Compound  Symmetry  System  Method  Remark  Volume per atom [Å3/atom]  lab value
vacancy-ordered double perovskite caesium hafnium iodide  -  -  LDA  -  39.5  volume = 43.46 Å³/atom (diffraction)
SSeZn2  #123  -  SevenNet-l3i5 (machine-learned potential)  -  18.1  -
Si3C2Ge  Pm  -  PET-OMat-S (machine-learned potential)  -  13.5  -
In2NP  P-6m2  -  rev-vdW-DF2  -  21.8  -
Hf4ZrCN4  R3m  +1.2% uniaxial strain along [1-100]  GGA-PBE  -  12.0  -
NaCl-type tin(II) selenide  -  -  r²SCAN+rVV10  -  26.7  volume = 27.27 Å³/atom (diffraction)
O7Sc3Ta  #20  +1.6% biaxial strain in the (010) plane  MACE-MPA-0+D3(BJ) (machine-learned potential)  -  12.0  -
HgMn2Te3  #119  -  PET-OMat-S (machine-learned potential)  not the ground state  33.5  -
theta-Al2O3  C2/m  -  PET-OMAD-S (machine-learned potential)  -  9.4  volume = 9.37 Å³/atom (diffraction)
CdZn2O3  Cm  -  vdW-DF-C09  -  13.2  -
NiSn4  #68  -  MACE-MPA-0 (machine-learned potential)  -  23.3  -
CCrNbSi  #160  -1% biaxial strain in the (0001) plane  GGA-PBEsol  -  12.0  -